Simulation summary

Compound & Space group & System & Theory & Volume per atom [Å3/atom] & measured \\
\hline
Ag2 S1 Se3 Y2 & Cm & at 4 GPa & r2SCAN & 23.3 & - \\
Ag3 Pd5 & Cmmm & +0.8% uniaxial strain along [010] & r2SCAN & 15.7 & - \\
Mo1 Ni1 Ru1 W1 & Pmmm & - & HISS & 13.5 & - \\
Hg1 Mg1 Te4 Zn2 & I$\bar{4}$ & - & HSE06 & 31.6 & - \\
beta-MoGe2 & I4/mmm & +1.6% uniaxial strain along [001] & LDA & 14.7 & unstrained MoGe2 (Pnma): volume 15.65 Å³/atom (diffraction) \\
Ag1 As1 F12 Sb1 & P1 & - & BEEF-vdW & 15.1 & - \\
Au1 La1 Sb2 Zn1 & P3m1 & - & PBEsol & 26.8 & - \\
Al2 As1 Sb1 & R3m & - & r2SCAN & 26.1 & - \\
As2 B4 P1 Sb1 & Pmm2 & +0.5% biaxial strain in the (100) plane & SCAN+rVV10 & 14.2 & - \\
Al1 Hf1 Zr1 & Pm & - & PBEsol & 20.1 & - \\
Al4P2AsSb & Amm2 & +0.75% biaxial strain in the (001) plane & rSCAN & 23.3 & - \\
Ca1 Ir2 Zr2 & I4/mmm & +3% biaxial strain in the (001) plane & LAK & 23.7 & - \\
LuWO4 & P2/c & at 20 GPa & PET-OMAD-S (machine-learned potential) & 10.5 & - \\
Al9 Nb2 Ti1 & Fmmm & at 2.5 GPa & r²SCAN+SOC & 15.4 & - \\
Bi3 O2 S3 & I4/mmm & -3% uniaxial strain along [100] & r²SCAN+D3(BJ) & 20.3 & unstrained Bi3 O2 S3 (I4/mmm): volume 20.31 Å³/atom (diffraction) \\
Au1 Cs1 Se1 & Cmcm & - & LDA & 32.9 & volume 35.34 Å³/atom (diffraction) \\
Rb4 Se1 Te1 & P4/mmm & - & r²SCAN+D4 & 47.2 & - \\
Al2 Ga1 In1 N4 & Pmm2 & - & HSE06 & 11.8 & - \\
Cd1 Cu2 Ge1 S2 Se2 & Fmm2 & - & HISS+SOC & 21.4 & - \\
Cs4Au2PSb & Amm2 & - & PET-MAD-S 1.6 (machine-learned potential) & 38.7 & - \\
Ba1 Sr1 & P$\bar{3}$m1 & - & PET-OMat-S (machine-learned potential) & 59.1 & - \\
Co2 In2 Sr1 & I4/mmm & - & PBEsol & 19.8 & - \\
Cd1 Pb3 Se4 & Pm$\bar{3}$m & - & HSE06 & 27.9 & - \\
Ga1 P1 & Cmc2$_1$ & - & r2SCAN & 20.2 & Ga1 P1 (F-43m): volume 20.24 Å³/atom (diffraction) \\